DFT results

NaGdPd14S16 (space group C2) by r²SCAN → cell volume per atom 17.9 Å^3/atom
intermetallic ZrFeCo(301) surface (space group Imma) by r²SCAN → workfunction 3.81 eV
titanium nickel silicide (Ti3NiSi3) (space group C2/m) by r²SCAN → ΔHf -0.80 eV atom⁻¹
tantalum molybdenum nitride (TaMo5N9) (space group Cm), neutral N vacancy defect by r²SCAN → vacancy formation energy of the most electronegative element 1.33 eV, vacancy-induced Δμ_tot 0.00 μB
yttrium palladium arsenide (YPd5As) (space group P4/mmm) by r²SCAN → ΔHf -0.72 eV atom⁻¹
intermetallic LaNi2Ir3 (space group Cm) by r²SCAN (remark: the magnetic order is undecided) → maximum on-site magnetic moment 0.37 μB, saturation magnetization 0.12 T, absolute spin polarisation at the Fermi level 18 %, FM stabilisation energy against the most favourable competing order 1 meV per magnetic atom
manganese indium chloride (Mn3In2Cl8) (space group C2/m) by r2SCAN+rVV10 → maximum on-site magnetic moment 4.42 μB, saturation magnetization 0.00 T, FM stabilisation energy against the most favourable competing order -3 meV per magnetic atom
MgTa2O6 (space group C2/m) by HSE → theoretical smallest valence-to-conduction band separation at the same k-point 6.19 eV, theoretical band gap in the presence of spin-orbit coupling 6.15 eV, density 7.18 g/cm3, energy above the convex hull of competing phases 81 meV/atom [lab value: MgTa2O6 (P42/mnm): optical gap = 4.28 eV (at an unstated temperature, from the absorption edge in transmission, on a single crystal), band gap = 4.28 eV (absorption edge in optical transmission)]
intermetallic Ho3Pt2 (space group C2/m) by r²SCAN → modulus of rigidity 30 GPa, elastic modulus 80 GPa
Zn3Se2S (space group Cc) by r2SCAN+rVV10 → theoretical smallest valence-to-conduction band separation at the same k-point 2.11 eV
cobalt nickel silicide (CoNiSi2) (space group R3) by r²SCAN → modulus of rigidity 101 GPa, elastic modulus 265 GPa
Pr3Y2Pt3 (space group P63/mcm) by r²SCAN → ΔHf -0.97 eV atom⁻¹
nickel copper antimonide (NiCuSb2) (space group P-3m1), (02-21) facet, without spin polarization by r²SCAN → surface formation energy 0.75 J m-2
Cu3Hg2I7 (space group C2221) by r2SCAN+rVV10 → bulk modulus K 23 GPa
ZrSr3Ge2O9 (space group P-3m1) by HSE → theoretical smallest valence-to-conduction band separation at the same k-point 4.61 eV
KC3ON4H (space group P21/c) by r²SCAN → modulus of rigidity 14 GPa, elastic modulus 37 GPa
niobium rhenium nitride (NbRe2N2) (space group P63/mmc), (10-12) facet by r²SCAN → workfunction 4.42 eV
V5Si12 (space group C2) by r²SCAN → ΔHf -0.17 eV atom⁻¹
AlGaAs2O8 (space group P-1) by G₀W₀@r2SCAN → quasi-particle gap from single-shot GW 5.08 eV
Ga3Fe19GeTe4 (space group Pmm2) by r²SCAN → ΔHf -0.02 eV atom⁻¹
intermetallic ZrTiCo4(100) surface (space group F-43m) by r²SCAN → surface formation energy 2.51 J m-2
Na2Pb2S3O12 (space group I213) by r²SCAN → cell volume per atom 14.4 Å^3/atom
Zn3MgTeS3 (space group Pmn21) by the study of doping limits (r2SCAN+rVV10, against HSE06's band edges) → CBM energy minus n-type Fermi-level pinning energy 0.64 eV, Fermi-level limit for hole doping, measured upward from the top of the valence band -0.02 eV
SnS2 (space group P-3) by r2SCAN+rVV10 → density 4.23 g/cm3, energy above the convex hull of competing phases 9 meV/atom, cohesive energy of the solid 3.72 eV atom⁻¹ [lab value: SnS2 (P-3m1): cohesive energy = 3.49 eV per atom (heats of formation); SnS2 (hexagonal, P-3m1): density = 4.51 g/cm³]